Calculated properties

Formula  Symmetry  Case  Functional  Remark  Result  expt.
scandium vanadate  Cmcm  -  HSE  -  median energy of the optical transitions 8.727 eV  -
Mg4Ag3Ge  R-3m  -  r²SCAN  -  lattice constant a 4.670 Å; lattice constant c 23.18 Å  -
CrZn6  I4/mmm  Al substituting for Zn (site 1 of 2), 1 in 24  vdW-DF-cx  -  density of states within about 0.4 eV of the Fermi level 0.415 states/eV per atom; spin polarisation near the Fermi level -16.37 %; net spin moment of the cell 0.805 μB; largest spin moment on one atom 1.261 μB  -
HfTi4C2N3  C2/m  neutral vacant N site (next to 1 Hf and 5 Ti), 30-atom host supercell, chemical potentials taken from the elemental phases  r2SCAN+SOC  doubtful: it includes the strain energy of another functional's geometry  formation energy 3.1 eV  -
PtAs  P-3m1  -  HSE12s  -  density of states within about 0.4 eV of the Fermi level 0.337 states/eV per atom  -
NbWS2Se2  Cm  Cl atom occupying a S lattice site (site 3 of 4), 1 of 8 replaced  rVV10  doubtful: it relaxed to a cell whose proportions differ from the given one's by over 8%  density of states within about 0.4 eV of the Fermi level 0.413 states/eV per atom  -
TaFeGe  P63mc  (11-20) surface, 4.1 Å film  HSEsol  doubtful: it includes the strain energy of another functional's geometry  surface energy 1.6 J/m2  -
Cs2AgAuCl6  I4/mmm  -  r²SCAN  -  volume 30 Å³/atom  volume = 29.98 Å³/atom (diffraction)
Fe2Ir5Rh5  P-1  neutral Ir on the Rh site (next to 2 Fe, 8 Ir and 2 Rh), supercell of 36 atoms  GGA-PBEsol  not the ground state  mean outward shift of the defect site's first shell of neighbours -0.002 Å; largest shift of a host atom 0.006 Å  -
NiSi2  Fm-3m  Na substituting for Ni, 1 in 8  optB88-vdW  doubtful: it includes the strain energy of another functional's geometry  substitution energy 4.0 eV  -
BaRh2Zn  R-3m  (11-20) surface, thickness t = 8.8 Å  DFT-LDA  -  density of states within about 0.2 eV of the Fermi level 1.077 states/eV per atom  -
hafnon (hafnium orthosilicate)  -  neutral vacant O site, 36-atom host supercell, chemical potentials taken from the elemental phases  r²SCAN  -  formation energy 6.3 eV  -